First-principles data

formula & space group & case & measured & functional & average volume per atom [Å³/atom] \\
\hline
ScLuTa2O8 & Imm2 & - & - & SevenNet-0 (machine-learned potential) & 13 \\
K$_{3}$Cl$_{2}$Br & P3m1 & - & - & MACE-MPA-0+D3(BJ) (machine-learned potential) & 33 \\
rutile-type ruthenium dioxide & - & -1.2% (001) biaxial strain & unstrained RuO2 (P42/mnm): volume = 10.46 Å³/atom (diffraction) & GFN1-xTB (tight binding) & 10 \\
Pt2Co2GeSi3 & Pm & - & - & PBEsol & 13 \\